First-principles data

formula	space group	case	functional	remark	result	experimental value
Ga4BPAs4	Imm2, #44	+2% biaxial strain in (100), no Poisson relaxation	r2SCAN	-	energy relative to the unstrained cell 10.32 meV/atom; mean in-plane stress, positive in tension 3.901 GPa	-
RbPbRhF6	F-43m, #216	-	LDA	-	volume 13.6 Å³/atom	-
CdMg4S2Se3	I-4m2, #119	-	r2SCAN-L	-	formation energy -1.32 eV/atom	-
C3H3BrN2S3	P21/m, #11	-	r2SCAN+D3(BJ)	-	theoretical band gap 1.66 eV	-
V4Co5Sb5	I-4	+1% biaxial strain in the (100) plane	mBJ	-	theoretical band gap 0.88 eV	-
AuPbBi	P3m1, #156	biaxially strained by +1% in the (0001) plane	PET-OMat-S (machine-learned potential)	-	energy relative to the unstrained cell 0.597 meV/atom; mean in-plane stress, positive in tension 0.248 GPa	-
In3AlSbP2As	Ima2, #46	+2% biaxial strain in (001), no Poisson relaxation	r2SCAN	-	theoretical smallest direct gap 0.322 eV	-
LaAgPb2Al	I-4m2	-	PET-OMat-S (machine-learned potential)	-	formation energy -0.15 eV/atom	-
ScTaCoSi2	C2/m, #12	at 8 gigapascals	AM05	-	density of states within about 0.2 eV of the Fermi level 0.651 states/eV per atom	-
Ba3In2As2P2	Cm, #8	biaxially strained by -0.75% in the (001) plane	PBEsol	-	energy relative to the unstrained cell 0.909 meV/atom; mean in-plane stress, positive in tension -0.598 GPa	-
HfTaRu2O8	C2/m, #12	-	MACE-MPA-0 (machine-learned potential)	-	bulk modulus 200 GPa	-
cubic perovskite LaCuO3	-	at 4 gigapascals	LDA	-	density of states within about 0.2 eV of the Fermi level 0.211 states/eV per atom	-
dicalcium plumbide	Pnma, #62	-	r2SCAN	-	theoretical band gap 0.31 eV	band gap 0.46 eV (temperature dependence of resistivity)
HfSi2O6	C2	on the lattice of TiSi2O6	LDA	-	theoretical band gap 5.18 eV	-
silicon-I	-	-	Tersoff (force field)	-	Vickers hardness (empirical estimate) 7.803 GPa; longitudinal speed of sound in a polycrystal 8.462 km/s; transverse speed of sound in a polycrystal 4.712 km/s; elastic Debye temperature 575.1 K	Knoop hardness 1150 kgf/mm² (diamond, 300 K), longitudinal speed of sound 9101 m/s, transverse speed of sound 5.4 km/s, Debye temperature 640 K
TlGeTe3	P21/m, #11	at 1 gigapascals	PBEsol	doubtful: the cells may differ in a second way, such as a distortion that only some of them made, so their differences needn't come from the stated change	volume 28.6 Å³/atom	-
Cd3Mg3S2Te4	P3m1, #156	-	HSE06	-	theoretical smallest direct gap 1.271 eV	-
ordered Si0.5Ge2.5N4	Pm, #6	-	HSE06	-	theoretical band gap 4.23 eV	-
C4H12F4O2Se2Sn2	P-1	+1.2% uniaxial strain along [100]	ωB97X	-	theoretical band gap 9.23 eV	-
ZnAl2SnN4	Pm, #6	-	SOGGA11	-	hole mass (harmonic mean over directions) 0.594 m_e; shear modulus (Hill average) 82.05 GPa; Young's modulus (Hill average) 212.4 GPa; Poisson's ratio (Hill average) 0.294; longitudinal speed of sound in a polycrystal 7.395 km/s	-
ordered InP0.2Sb0.8	I-4, #82	at 3 gigapascals	HSE06	-	theoretical smallest direct gap 0.801 eV	-
CrTa4NbSi6	P2/m, #10	-	PBEsol	-	net magnetic moment 0.15 μB/atom	-
ZnHfS3	R-3, #148	at 6 gigapascals	r2SCAN	-	mean electron effective mass 0.74 m_e	-
calcium pyroarsenate	P-1, #2	-	LDA	doubtful	hole mass (harmonic mean over directions) 2.998 m_e	-
AuGeSb	F-43m, #216	-	PBEsol	-	volume 22.9 Å³/atom	-
Si2H6Cl5SeTa	Cmc21, #36	-	r2SCAN+D3(BJ)	doubtful	mean electron effective mass 5.45 m_e	-
ZrTiSi	I4/mmm, #139	-	BLYP	-	density of states within about 0.2 eV of the Fermi level 0.953 states/eV per atom	-
Ga2STe2	R-3m	on the lattice of Sb2STe2	GAM	-	density of states within about 0.2 eV of the Fermi level 0.444 states/eV per atom	-
ordered Cd0.4Zn0.6Se	I-4m2, #119	+3.6% biaxial strain in (001), no Poisson relaxation	r2SCAN+D3(BJ)	-	hole mass (harmonic mean over directions) 0.263 m_e; energy relative to the unstrained cell 24.01 meV/atom; mean in-plane stress, positive in tension 4.014 GPa	-
TaMnCo6	P4/mmm, #123	using the TaMnRh6 cell parameters	r2SCAN	-	net magnetic moment 1.64 μB/atom	-
SbSeO	I4/mmm, #139	using the SbSO cell parameters	SCAN	-	density of states within about 0.2 eV of the Fermi level 0.098 states/eV per atom	-
BaMg5Ga2	Immm, #71	-	PBEsol	-	density of states within about 0.2 eV of the Fermi level 0.413 states/eV per atom	-